Formula & Space group & System & Functional & Remark & Result & experiment \\
\hline
Pt$_{2}$B & Cmc2$_{1}$, #36 & without spin polarization & r2SCAN & - & ΔH$_{f}$ -0.24 eV/atom & - \\
TlCrS$_{2}$ & R$\bar{3}$m, #166 & - & r2SCAN+rVV10 & - & volume per atom 20.4 Å^3/atom & TlCrS2 (R3m): volume = 19.80 Å³/atom (diffraction) \\
Cs2BaI4 & Fd-3m & - & PBE & - & magnetic moment per atom 0.00 μB per atom & - \\
Nd$_{2}$NiGaO$_{6}$ & P$\bar{1}$, #2 & - & r2SCAN+U & - & volume per atom 11.4 Å^3/atom & - \\
LiMoNS & Cm, #8 & - & r2SCAN+rVV10 & - & mass per unit volume 5.26 g/cm^3; cohesive energy 4.82 eV/atom & - \\
KV$_{2}$O$_{2}$F$_{5}$ & I4/mmm, #139 & - & r2SCAN+rVV10 & - & volume per atom 12.1 Å^3/atom & - \\
RuIn$_{3}$ & P4$_{2}$/mnm, #136 & - & PBE & - & magnetic moment per atom 0.00 μB per atom & - \\
K$_{2}$NbCl$_{6}$ & P2$_{1}$/c, #14 & - & r2SCAN & the magnetic order is undecided & magnetic moment per atom 0.11 μB per atom & - \\
TaVCoB$_{5}$ & Cmcm, #63 & - & r2SCAN & - & mass per unit volume 8.62 g/cm^3; ΔE vs. competing phases 55 meV/atom; cohesive energy 6.64 eV/atom; N(E$_{F}$) 0.34 per eV per atom & - \\
Ba3Zr2O7 & I4/mmm & - & r2SCAN+rVV10 & - & magnetic moment per atom 0.00 μB per atom & - \\
Fe$_{3}$Co$_{4}$Cu & Im$\bar{3}$m, #229 & - & r2SCAN & - & highest magnetic moment on any atom 3.04 μB; magnetization 2.06 T; magnitude of the spin polarisation of the Fermi-level density of states 31 %; ferromagnetic stabilization energy relative to the lowest competing magnetic order 223 meV per magnetic atom & - \\
W2Ni3Os3 & P-6m2 & - & PBE & - & magnetic moment per atom 0.00 μB per atom & - \\
Ba$_{2}$MnTeO$_{6}$ & Fm$\bar{3}$m, #225 & transition: Néel & r2SCAN+U fit to orders, Monte Carlo & - & antiferromagnetic ordering temperature T_N by total-energy mapping 26 K & Néel temperature = 20 K \\
CoNiAs2 & P-3m1 & - & r2SCAN & - & mass per unit volume 8.07 g/cm^3; cohesive energy 4.00 eV/atom; N(E$_{F}$) 0.62 per eV per atom & - \\
Ba$_{2}$AlOsO$_{6}$ & Fm$\bar{3}$m, #225 & - & r2SCAN & - & ΔH$_{f}$ -2.56 eV/atom & - \\
Tl2ScInSe4 & P2/m & - & r2SCAN+rVV10 & the crystal is unstable & decomposition energy for Se(s) loss 1.22 eV per Se atom & - \\
AgI & F-43m & - & HSE06, on r2SCAN+rVV10's cells & - & HSE06 gap pressure coefficient ∂E$_{g}$/∂p -5.9 meV per GPa & - \\
LaLuO$_{3}$ & Pnma, #62 & - & HSE06 & - & volume per atom 14.7 Å^3/atom & - \\
Ba4ZrTi3O12 & R3m & - & r2SCANh & - & mass per unit volume 6.05 g/cm^3; ΔE vs. competing phases 0 meV/atom & - \\
BaSrTi$_{2}$O$_{6}$ & Cm, #8 & - & r2SCAN & - & ΔH$_{f}$ -3.43 eV/atom & - \\
Tl$_{2}$UO$_{4}$ & Pbam, #55 & - & r2SCAN & - & volume per atom 18.6 Å^3/atom & - \\
BaAuF & P4/nmm, #129 & - & r2SCAN+rVV10 & - & ΔH$_{f}$ -2.38 eV/atom & - \\
Cd$_{2}$SnSe$_{4}$ & P222$_{1}$, #17 & - & r2SCAN+rVV10 & - & magnetic moment per atom 0.00 μB per atom & - \\
LuHfNbO$_{6}$ & P1, #1 & - & r2SCAN & - & magnetic moment per atom 0.00 μB per atom & - \\
Cu2ZnB2S5 & C2 & - & HSEsol & - & ΔH$_{f}$ -0.56 eV/atom & - \\
CdBeTe$_{2}$ & I$\bar{4}$2d, #122 & - & r2SCAN & - & mass per unit volume 5.55 g/cm^3; ΔE vs. competing phases 23 meV/atom; cohesive energy 2.85 eV/atom & - \\
Eu2AlTaO6 & C2/m & - & PBE & - & volume per atom 12.0 Å^3/atom & - \\
KAuCl3 & I4/mmm & - & HSEsol & - & ΔH$_{f}$ -1.05 eV/atom & - \\
LiAuI$_{3}$Br & Pc, #7 & - & HSE06 & - & theoretical bandgap 1.23 eV & - \\
RbSrCl3 & P4/mmm & - & r2SCAN+rVV10 & - & mass per unit volume 2.96 g/cm^3; ΔE vs. competing phases 114 meV/atom; cohesive energy 3.92 eV/atom & - \\
Ce$_{2}$OBr & I$\bar{4}$m2, #119 & - & r2SCAN+rVV10 & - & mass per unit volume 6.40 g/cm^3; ΔE vs. competing phases 207 meV/atom; cohesive energy 5.43 eV/atom; N(E$_{F}$) 0.00 per eV per atom & - \\
NaClO$_{4}$ & I$\bar{4}$, #82 & - & PBE & - & volume per atom 19.4 Å^3/atom & NaClO4 (Cmcm): volume = 13.58 Å³/atom (diffraction) \\